Computed values

Q: What does HSEsol give for Sn<sub>5</sub>Ge<sub>3</sub>Si<sub>4</sub> [P3m1] (-4.5% uniaxial strain along [1-100], other dimensions held)?
A: The calculated band gap is 0.0 eV.

Task: estimate the LAK result for Na<sub>2</sub>CuNbO<sub>4</sub> (sodium copper niobium oxide) [P-6m2].
Answer: calculated band gap 0.0 eV

Q: What does LAK give for Li<sub>4</sub>InVO<sub>6</sub> (lithium indium vanadium oxide) [Cm] (+1% biaxial strain in the (001) plane, other dimensions held)?
A: The calculated band gap is 3.0 eV.

Q: What does HSE06@PBE give for Cd<sub>2</sub>SSe [P3m1]?
A: The calculated band gap is 1.6 eV.

Task: estimate the PBE0@PBE result for TaGaCaSrO<sub>6</sub> [I-4] (+3.6% biaxial strain in the (001) plane, other dimensions held).
Answer: calculated band gap 6.6 eV

Q: What does WC give for Cd<sub>5</sub>ZnSe<sub>6</sub> (cadmium zinc selenide) [R3]?
A: The calculated band gap is 0.7 eV.

Task: estimate the DFT (PBEsol) result for W<sub>4</sub>MoN<sub>5</sub> (tungsten molybdenum nitride) [P-6m2] (+2% biaxial strain in the (0001) plane).
Answer: calculated band gap 0.0 eV

Q: What does DFT (PBE) give for PtPdSi (platinum palladium silicide) [F-43m] (on the lattice of PtNiSi)?
A: The calculated band gap is 0.0 eV.

Task: estimate the hybrid DFT (HSE06) result for normal spinel magnesium orthotitanate.
Answer: calculated band gap 6.3 eV

Task: estimate the rev-vdW-DF2 result for MoSiC<sub>2</sub> [P6<sub>3</sub>mc] (at 5 GPa).
Answer: calculated band gap 0.0 eV

Task: estimate the DFT (PBE) result for K<sub>6</sub>ZnTe<sub>4</sub> (potassium zinc telluride) [P6<sub>3</sub>mc] (on the lattice of K6CdTe4).
Answer: calculated band gap 1.5 eV

Task: estimate the DFT (PBEsol) result for W<sub>4</sub>GeSi<sub>7</sub> [Amm2] (at 2 GPa).
Answer: calculated band gap 0.0 eV

Task: estimate the DFT (r2SCAN) result for VMoN<sub>2</sub> (vanadium molybdenum nitride) [P-6m2].
Answer: calculated band gap 0.0 eV

Task: estimate the DFT (PBE) result for GePb<sub>2</sub>C<sub>2</sub> [R3m] (at 3 GPa).
Answer: calculated band gap 0.0 eV

Q: What does GLLB-SC give for TiSi<sub>2</sub>O<sub>6</sub> [C2/c]?
A: The calculated band gap is 5.7 eV.

Q: What does LAK give for Sr2AlSbO6 [Fm-3m]?
A: The calculated band gap is 3.3 eV.

Task: estimate the DFT (PBEsol) result for WS2 [P63/mmc].
Answer: calculated band gap 0.8 eV
As measured, it has a band gap of 1.3 eV (single crystal, p-type).

Q: What does GLLB-SC give for MgCd2ZnTe4 [I-4]?
A: The calculated band gap is 2.0 eV.

Q: What does SCAN give for LuInO2Se [P2/m] (at 10 GPa)?
A: The calculated band gap is 0.0 eV.

Q: What does optB88-vdW give for silver indium diselenide (AgInSe<sub>2</sub>) [R-3m] (+1.6% uniaxial strain along [1-100])?
A: The calculated band gap is 0.0 eV.
Measurements on unstrained AgInSe2 (I-42d) find a band gap of 1.18 eV.

Task: estimate the HSEsol result for Pb<sub>2</sub>TiHfO<sub>6</sub> (lead titanium hafnium oxide) [P4/mmm].
Answer: calculated band gap 2.8 eV

Task: estimate the DFT (PBEsol) result for an ultrathin sheet of HfZr<sub>2</sub>S<sub>6</sub> (hafnium zirconium sulfide).
Answer: calculated band gap 1.0 eV

Q: What does rev-vdW-DF2 give for VMoC [P3m1]?
A: The calculated band gap is 0.0 eV.
As measured, VMoC (hexagonal) has a band gap of 0 eV (a metal, no gap).

Q: What does DFT (PBE) give for NbAsI [P3m1]?
A: The calculated band gap is 0.0 eV.

Q: What does DFT (PBE) give for scandia (Sc<sub>2</sub>O<sub>3</sub>) [R-3c] (at 15 GPa)?
A: The calculated band gap is 4.4 eV.
In the lab, Sc2O3 (Ia-3) at ambient pressure shows an optical gap of 5.65 eV (polycrystal, Tauc analysis of the UV absorption edge).

Q: What does AM05 give for intermetallic TaNbW<sub>2</sub> [P2/m]?
A: The calculated band gap is 0.0 eV.

Task: estimate the vdW-DF-C09 result for L12 FeNi<sub>3</sub> [Pm-3m].
Answer: calculated band gap 0.0 eV

Q: What does r2SCAN+rVV10 give for GeSn2C2 [R3m]?
A: The calculated band gap is 0.0 eV.

Task: estimate the GW (G0W0 from PBE) result for hexagonal boron nitride.
Answer: calculated band gap 4.9 eV
Measurements on BN (P63/mmc) find a band gap of 6.4 eV (hexagonal, approximate).

Q: What does DFT (PBEsol) give for Nb<sub>8</sub>C<sub>3</sub>N<sub>5</sub> [Amm2] (+2.25% uniaxial strain along [010], other dimensions held)?
A: The calculated band gap is 0.0 eV.

Q: What does DFT (PBEsol) give for α-lithium nitride (+2% biaxial strain in the (0001) plane)?
A: The calculated band gap is 1.0 eV.
When unstrained Li3N (P6/mmm) is measured, the band gap is 2.2 eV (300 K).

Q: What does DFT (r2SCAN) give for CuHfTiBi3 [Pmm2]?
A: The calculated band gap is 0.0 eV.